When Ba2Bi2Zn in Ibam is calculated with PBE, the formation energy from the elements is -0.8 eV per atom. We ran r2SCAN+rVV10 on Cl6Rb2S in Fm-3m and found that its formation energy from the elements is -1.3 eV per atom. When Al2LiNi in Fm-3m is calculated with PBE, the formation energy from the elements is -0.5 eV per atom. We ran r2SCAN on Ti3AlN in Cmcm and found that its formation energy from the elements is -1.1 eV per atom. We ran r2SCAN+rVV10 on I10La6Pd in P-1 (NSP calculation) and found that its formation energy from the elements is -1.5 eV per atom. When Mn3Ni2O12V3 in R3 is calculated with r2SCAN+rVV10, the formation energy from the elements is -2.2 eV per atom. When B2BaO6V in R-3 is calculated with r2SCAN, the formation energy from the elements is -2.8 eV per atom. We ran r2SCAN+U on LiCuCoF6 in Cmmm and found that its formation energy from the elements is -2.3 eV per atom. Experimentally, NaBF4 (Cmcm) has a formation enthalpy of -1844.7 kJ/mol (298 K). When NaBF4 in Pnma is calculated with r2SCAN, the formation energy from the elements is -3.2 eV per atom. We ran r2SCAN on N3Ti2V in I4/mmm and found that its formation energy from the elements is -1.7 eV per atom. When chalcopyrite AgAlSe2 is calculated with HSEsol, the formation energy from the elements is -0.8 eV per atom. We ran PBE on CeIn3Mg2Zn in Fmm2 and found that its formation energy from the elements is -0.2 eV per atom. We ran r2SCAN on Os2ReTa2Zr in P4/mmm and found that its formation energy from the elements is -0.5 eV per atom. We ran r2SCAN+rVV10 on SrLaI3 in Cmc21 and found that its formation energy from the elements is -1.5 eV per atom. When AlFe3 (Fm-3m) is measured, the formation enthalpy is -78 kJ/mol (assessed experimental data). We ran r2SCAN on L12 AlFe3 and found that its formation energy from the elements is -0.2 eV per atom. When CsPt3Pb in Cmcm (no spin) is calculated with r2SCAN, the formation energy from the elements is -0.2 eV per atom. When AcPtSb in F-43m is calculated with optB86b-vdW, the formation energy from the elements is -1.0 eV per atom. We ran r2SCAN on In2P3RbZn in P3m1 and found that its formation energy from the elements is -0.4 eV per atom. When Bi2O3 (monoclinic, P21/c) is measured, the formation enthalpy is -574 kJ/mol (298 K). We ran r2SCAN on Bi2O3 in C2/c and found that its formation energy from the elements is -1.2 eV per atom. We ran r2SCAN+rVV10 on AsCuMn4Te3 in P222_1 and found that its formation energy from the elements is -0.4 eV per atom. When CaPt5 in P6/mmm is calculated with r2SCAN, the formation energy from the elements is -0.6 eV per atom. When Cd2ThSe4 in Cccm is calculated with r2SCAN+rVV10, the formation energy from the elements is -1.2 eV per atom. We ran r2SCAN on Co3Mo2Si in P6_3/mmc and found that its formation energy from the elements is -0.2 eV per atom. When BaCuLuSe3 in Cmcm is calculated with HSE06, the formation energy from the elements is -1.8 eV per atom. When Br4PbSn in P2_1 is calculated with rev-vdW-DF2, the formation energy from the elements is -0.9 eV per atom. Measurements on Co (β, fcc, Fm-3m) find a formation enthalpy of 0.11 kcal/mol (298 K, relative to hexagonal α-Co). When dhcp Co is calculated with PBE, the formation energy from the elements is 0.0 eV per atom. We ran r2SCAN+rVV10 on Sr3AsN in Pnma and found that its formation energy from the elements is -1.1 eV per atom. We ran r2SCAN+rVV10 on Br2Cl2RbTl3 in R-3m and found that its formation energy from the elements is -1.3 eV per atom. In experiments on Co2GeTi (Fm-3m), the formation enthalpy is -0.615 eV per atom (give or take 0.039, at 298 K, by direct synthesis calorimetry). We ran r2SCAN on Co2GeTi in Fm-3m and found that its formation energy from the elements is -0.5 eV per atom. We ran r2SCAN on B2BiLuO6 in P312 and found that its formation energy from the elements is -2.6 eV per atom. We ran r2SCAN on Pd2Sn3Sb in P-4m2 and found that its formation energy from the elements is -0.3 eV per atom. When quaternary Heusler CoMnRhSn is calculated with r2SCAN, the formation energy from the elements is -0.4 eV per atom.